GGA-PBE gives Nb₂CN (Imm2) an average volume per atom of 11.2 Å³/atom.
When MnCo2Ge (Fm-3m) is measured, the saturation moment per atom is 1.232 μB. RPBE predicts that L21 MnCo₂Ge has a magnetic moment per atom of 1.25 Bohr magnetons per atom.
LDA predicts that In₄N₃As (Pmm2) (10 GPa) has an average volume per atom of 16.5 Å³/atom.
GGA-PBEsol predicts that a sheet of Pd2SeTe (on the lattice of Mn2SeTe) has a N(E) within ~0.2 eV of EF of 0.880 states/eV per atom.
GGA-PBEsol gives PbZn₄S₅ (R3m) a CBM effective mass of 1.00 m₀.
r²SCAN gives CaIn₂ZrO₆ (R32) (remark: doubtful) a directional harmonic mean hole mass ⟨1/mh*⟩⁻¹ of 1.469 m₀.
In the lab, unstrained SrTiO3 (cubic perovskite, Pm-3m) shows a smallest direct gap of 3.77 eV (single crystal, 300 K, spectroscopic ellipsometry). HSE predicts that cubic perovskite SrTiO₃ (ε_[001] = -3%, uniaxial) has a calculated minimum direct band gap of 3.614 eV.
CHGNet 0.3.0 (machine-learned potential) gives famatinite-type Cu₃AsSe₄ an average volume per atom of 22.0 Å³/atom.
LDA predicts that ordered GaP₀.₇₅As₀.₂₅ (I4̄2m) has a ΔEf of -0.40 eV atom⁻¹.
GGA-PBEsol predicts that TaNbCN (P3m1) (-2.4% biaxial strain in the (11-20) plane) has an a-axis length of 3.220 Å, a c lattice constant of 5.711 Å, a density of 9.414 g cm⁻³, an average nearest-neighbor distance of 2.009 Å, a shortest Nb–neighbor distance in the first coordination shell of 2.019 Å and a maximum first-shell Nb–neighbour separation r_max of 2.108 Å.
GGA-PBEsol gives CrMn3Ge4 (R3) a magnetic moment per atom of 0.85 Bohr magnetons per atom.
SevenNet-l3i5 (machine-learned potential) predicts that TaWC₂ (P4/mmm) (biaxially strained by +2.4% in the (001) plane) has a lowest optical phonon frequency at Γ (imaginary shown as negative) of -172.0 cm⁻¹.
LDA gives ordered AlP₀.₇₅As₀.₂₅ (Amm2) a longitudinal wave velocity of the polycrystalline aggregate of 7.277 km/s, a transverse acoustic velocity vT in polycrystalline form of 4.053 km/s and an elastic Debye temperature θD of 489.3 K.
In experiments on Ba2BiTaO6 (R-3), the band gap is 3.2 eV (film, 40 nm, optical absorption). r²SCAN predicts that Ba₂BiTaO₆ (I4/m) has a calculated Eg of 2.97 eV.
GGA-PBE gives ordered Zr₀.₂₅Ti₀.₇₅O₂ (C222) a calculated Eg of 2.21 eV.
Measurements on GeBi4Te7 (layered, alternating Bi2Te3 quintuple and GeBi2Te4 septuple layers, PbBi4Te7 type, P-3m1) at ambient pressure find a band gap of 0.17 eV (single crystal, 23 K, ARPES). rVV10 gives GeBi₄Te₇ (P3̄m1) (4 GPa) a calculated minimum direct band gap of 0.326 eV.
GGA-PBE gives CoNi₄Si₁₀ (I4/mmm) (biaxially strained by +2% in the (001) plane) an a-axis length of 3.912 Å, a c lattice constant of 26.31 Å, a density of 4.740 g cm⁻³, an average nearest-neighbor distance of 2.345 Å, a shortest Si–neighbor distance in the first coordination shell of 2.340 Å and a maximum first-shell Si–neighbour separation r_max of 2.766 Å.
SevenNet-0 (machine-learned potential) predicts that LiBaBi (P6̄2m) (uniaxial ε_[0001] = +2%, ε⊥ = 0) has a lowest optical phonon frequency at Γ (imaginary shown as negative) of 27.63 cm⁻¹.
GGA-PBE gives NiTaC₂ (Pnma) a max. atomic spin moment ms of 0.000 μB.
GGA-PBE gives HfGeO4 (Cmmm) (+1.5% uniaxial strain along [010]) a maximum first-shell Ge–neighbour separation r_max of 1.982 Å and a mean ε_trans of -0.085 %.
AM05 gives ordered Si₀.₅Ge₀.₅ (Cm) a ΔEf of 0.02 eV atom⁻¹.
PBE0@PBE gives SnGeSi2O8 (Immm) a calculated Eg of 5.26 eV.
PBEsol+D3(BJ) predicts that fluorite-type LuH₂ (Fm3̄m) (biaxially strained by -3% in the (001) plane) has a N(E) within ~0.2 eV of EF of 0.185 states/eV per atom, a mean Fermi velocity ⟨vF⟩ of 7.352 10⁵ m/s, a total energy per atom referenced to zero strain of 9.611 meV per atom and a mean in-plane normal stress in the tension-positive convention of -5.138 GPa.
PBE+U gives LiMn₃Co₂O₈ (Cm) an average volume per atom of 10.6 Å³/atom.